LuNaSSe (space group I4_1md), under uniaxial strain of +1% in the [110] direction; PBE0+D3(BJ)-ATM; calculated min. direct gap: 3.580 eV
GeSSe, 2D sheet, +1.5% in-plane biaxial strain; DFT (PBE); calculated min. direct gap: 0.717 eV
titanium(IV) oxide (TiO2) (space group C2/m), using the ZrO2 cell parameters; DFT (PBE) (remark: doubtful: a control may not isolate what it is meant to, or may not be quite as described); calculated min. direct gap: 2.346 eV [experiment: unstrained TiO2 (anatase, I41/amd): smallest direct gap = 3.5 eV]
ordered W0.25Mo0.75Te2 (space group Pmm2), ε_biax = +2% in the (010) plane; DFT (r2SCAN); calculated min. direct gap: 0.832 eV
Ga3AlP4 (space group Cm); r²SCAN+D3(BJ); calculated min. direct gap: 2.215 eV
14H-SiC (space group P3m1), +1.5% biaxial strain in the (10-10) plane; PBE0@PBE; calculated min. direct gap: 4.579 eV [experiment: unstrained SiC (cubic, F-43m): smallest direct gap = 6.0 eV (300 K)]
LiBaGaF6 (space group P-31c), under uniaxial strain of +1% in the [0001] direction; HSE06@PBE; calculated min. direct gap: 8.383 eV
TiSiO4 (space group Cmmm); hybrid DFT (HSE06); calculated min. direct gap: 2.492 eV
CsSnBr2I (space group Amm2), under uniaxial strain of -1% in the [001] direction; rSCAN; calculated min. direct gap: 0.188 eV [experiment: unstrained CsSnBr2I (alloy, Pm-3m): band gap = 1.65 eV (optical absorption onset)]
BaMgTi2O6 (space group Pmm2); BLYP; calculated min. direct gap: 3.044 eV
W2Mo2S5Se3, 2D sheet, in-plane uniaxial ε = +1.2%, ⊥ shortest lattice translation; HSE06@PBE; calculated min. direct gap: 2.064 eV
ScGe2SbSe5 (space group P3m1); DFT (LDA); calculated min. direct gap: 0.629 eV